| Compound | Space group | System | Functional | Remark | Result | experiment |
|---|---|---|---|---|---|---|
| Al2CaON2 | Cmc21 | - | hybrid DFT (HSE06) | - | theoretical minimum direct band gap 4.39 eV; density 3.13 g cm⁻³; signed distance to the hull of all other phases (positive above) 115 meV/atom | - |
| ordered RbSe0.25S0.75 | P31m | - | r2SCAN+rVV10 | - | density 3.08 g cm⁻³; signed distance to the hull of all other phases (positive above) 9 meV/atom; cohesive energy per atom 3.01 eV per atom | - |
| Zn10LiCs8AsS16 | P1 | sodium replacing zinc | r2SCAN, against HSE06's band edges | - | acceptor charge transition level referenced to the VBM 1.17 eV; trap depth of the deepest defect level, relative to the nearest band edge 1.17 eV | - |
| sodium chromium oxide (Na2CrO4) | R-3 | - | r2SCAN+U | - | V/N 14.9 Å3/atom | Na2CrO4 (Cmcm): volume 13.84 Å³/atom (diffraction) |
| intermetallic Hf2MnIr | Fm-3m | compare: mixture | LDA against the same mixture relaxed again | - | LDA energy relative to the mixture of competing phases -12 meV/atom | - |
| NaBTeO5 | Pna21 | - | DFT (r2SCAN) | - | shear modulus of elasticity 87 GPa; Young modulus 208 GPa | - |
| barium beryllium oxide (Ba4BeO5) | P21 | - | DFT (r2SCAN) | - | formation energy per atom -2.68 eV per atom | - |
| intermetallic Hf5TaPd8 | P4/mmm | - | DFT (r2SCAN) | - | incompressibility 165 GPa | - |
| LiCu7Mo3O16(ClO4) | Pm | - | r2SCANh | the magnetic order is undecided | maximum magnetic moment on an individual atom 0.70 Bohr magnetons; net magnetization 0.03 T; energy by which FM order is favored over the best competing order -9 meV per magnetic atom | - |
| K2MgSn | Cmcm | - | DFT (r2SCAN) | - | V/N 37.4 Å3/atom | - |
| CaGeB2O6 | R-3c | - | hybrid DFT (HSE06) | - | theoretical minimum direct band gap 6.91 eV | - |
| W5Re2O22 | Cmc21 | - | r2SCAN+U+rVV10 | - | density 6.96 g cm⁻³; signed distance to the hull of all other phases (positive above) 35 meV/atom | - |
| Ti19AsS36 | P-3m1 | - | DFT (r2SCAN) | - | formation energy per atom -1.47 eV per atom | - |
| MgNbO3 | P-1 | - | DFT (r2SCAN) | - | net magnetic moment μ 0.00 Bohr magnetons per atom | - |
| SnMgAgKO4 | P21/c | - | r2SCAN+rVV10 | - | density 5.56 g cm⁻³; signed distance to the hull of all other phases (positive above) 6 meV/atom; cohesive energy per atom 4.46 eV per atom | - |
| BaLa3S4 | P63/mmc | neutral S vacancy | r2SCAN+rVV10 | - | change in net magnetic moment per vacancy 0.00 Bohr magnetons | - |
| In3AsSe3 | Pmn21 | (110) slab | r2SCAN+rVV10 | - | specific surface energy 0.54 J/m2 | - |
| intermetallic La2RuIr3 | P-3m1 | - | r2SCAN+rVV10 | the magnetic order is undecided | net magnetic moment μ 0.00 Bohr magnetons per atom | - |
| cesium magnesium hydride (Cs4Mg3H10) | I4/mmm | - | r2SCAN+rVV10 | - | net magnetic moment μ 0.00 Bohr magnetons per atom | - |
| Zr2InAsTe2 | P-3m1 | - | r2SCAN+rVV10 | - | density 6.73 g cm⁻³; cohesive energy per atom 4.74 eV per atom; Fermi-level density of states 0.284 per eV per atom | - |
| strontium platinum hafnium oxide (Sr3PtHf2O9) | P21/c | - | DFT (r2SCAN) | - | incompressibility 175 GPa | - |
| BaSr4O5 | R-3m | - | DFT (r2SCAN) | - | net magnetic moment μ 0.00 Bohr magnetons per atom | - |
| silver hafnium titanium selenide (AgHfTi2Se6) | P-31m | - | DFT (r2SCAN) | - | incompressibility 46 GPa | - |
| Nb8Al7MnO31F | P1 | - | DFT (r2SCAN) | the magnetic order is undecided | net magnetic moment μ 0.10 Bohr magnetons per atom | - |
| TlLaMgTeO6 | P4/nmm | - | r2SCAN+rVV10 | - | net magnetic moment μ 0.00 Bohr magnetons per atom | - |
| barium silver oxide (BaAg2O4) | I41/a | (110) slab | DFT (r2SCAN) | may be polar | specific surface energy 1.26 J/m2 | - |
| SbB4As3O16 | P-4 | neutral vacancy on the oxygen sublattice, μ_O at the O-rich limit | DFT (r2SCAN) | - | ΔE_f 2.10 eV | - |
| strontium bismuth telluride (Sr9Bi2Te6) | P21/c | - | r2SCAN+rVV10 | - | formation energy per atom -1.74 eV per atom | - |
| Al2V4O13 | C2/m | - | DFT (r2SCAN) | - | theoretical VBM–CBM gap 0.97 eV | - |
| calcium lead niobium fluoride (Ca7PbNb8F48) | R3m | - | hybrid DFT (HSE06) | - | theoretical VBM–CBM gap 2.26 eV | - |
| Cu16GeB16Se15S16 | P1 | - | r2SCANh | - | theoretical VBM–CBM gap 0.81 eV | - |
| Er8AgAl7O24 | P-1 | no spin | r2SCAN0 | - | formation energy per atom -3.49 eV per atom | - |